Simulation summary

compound & space group & case & functional & remark & E_vac − E_CBM [eV] & measured \\
\hline
InAl2P2As & - & (100) slab, about 8 Å thick (on the ordered crystal's own axes) & r2SCAN & - & 4.2 & - \\
In8Te2Se3S3 & - & atomically thin sheet & HSE06 & doubtful & 4.0 & - \\
RhGaSe3 & P21/m & sheet, 1 layer & rVV10 & - & 4.9 & - \\
CdSiSb2 & - & (110) slab, about 9 Å thick (on the ordered crystal's own axes), with Bi for the outermost Sb & HSE06 & - & 4.1 & - \\
Hf2Pt2S3Se5 & - & atomically thin sheet & HSE06 & doubtful & 4.7 & - \\
In3Ga2P5(0 1 0) surface & #44 & 10.1 Å film & r2SCAN & - & 3.8 & - \\
BaCaPb & P4/nmm & (101) surface, 8.9 Å film & HISS & - & 3.7 & - \\
copper indium disulfide (CuInS2) & #33 & (0 1 0) face, 15.5 Å film & r2SCAN+D3(BJ) & - & 4.4 & CuInS2 (chalcopyrite, I-42d): electron affinity = 4.04 eV \\
magnesium ditelluride (MgTe2) & #58 & (0 1 0) face, 17.6 Å film & r2SCAN & - & 4.0 & - \\
Tl2HfSe3 & P21/m & (010) surface, 5.9 Å film & LDA & - & 3.9 & - \\
MgPb2Sn2S5(11-20) surface & #160 & 8.0 Å film & LDA & - & 3.4 & - \\
HfSn2SiO8(0 1 0) surface & #71 & 9.8 Å film & rMS-RPBEl & - & 5.0 & - \\
CsIF(1 0 1) surface & #139 & 8.5 Å film & PBEsol & - & 2.5 & - \\
Ag2Cu3F8(1 1 0) surface & #12 & 5.1 Å film & r2SCAN+rVV10 & - & 5.4 & - \\
Cs2AgGaCl6(1 1 0) surface & #225 & 14.3 Å film & HSE06 & - & 4.5 & - \\
Tl2CdGeS4(1 0 0) surface & #121 & 3.8 Å film & HSE06 & - & 4.6 & - \\
CdZn2SeTe2 & I-4m2 & (100) surface, 8.6 Å film & r2SCAN+D4 & - & 3.7 & - \\
In4AlGa3S6Se2 & - & atomically thin sheet & LDA & - & 4.6 & - \\
BiSb2GaTe6 & Cm & sheet, 3 layers & BEEF-vdW & - & 4.5 & - \\
Ba2SrFeO6(1 0 0) surface & #87 & 11.8 Å film & HSE06 & doubtful & 4.1 & - \\
GaAlN2 & - & (010) slab, about 8 Å thick & r2SCAN & - & 2.6 & - \\
IrAsTe(0 0 1) surface & #198 & 12.3 Å film & BLYP & - & 4.1 & - \\
thallous nitrite (TlNO2) & #152 & (10-10) face, 15.9 Å film & r2SCAN & - & 3.6 & - \\
cuprite (red copper oxide) & - & (3 1 1) face, 3.8 Å film & HSE06 & - & 3.9 & Cu2O (cuprite, Pn-3m): electron affinity = 3.2 eV \\
mercury(II) sulfide (HgS) & #136 & (1 0 1) face, 14.4 Å film & PBEsol & - & 4.0 & - \\
ZrPbO4(1 1 0) surface & #88 & 7.4 Å film & WC & - & 5.1 & - \\
vacancy-ordered double perovskite rubidium hexabromopalladate(IV) & #225 & (1 1 0) face, 10.9 Å film & PBEsol & - & 5.7 & - \\
NaCaP(1 1 0) surface & #216 & 9.5 Å film & r2SCAN & - & 2.3 & - \\
GeSiO4 & P-421m & (001) surface, 11.2 Å film & r2SCAN & - & 5.1 & - \\
CaPS3 & - & atomically thin sheet & PBEsol+D3(BJ) & - & 4.2 & - \\
WMoSSe3 & #11 & atomically thin sheet, 4 layers & TM & - & 3.8 & - \\
In3Ga3S2Te4 & Cm & sheet, 3 layers & revTPSS & - & 4.1 & - \\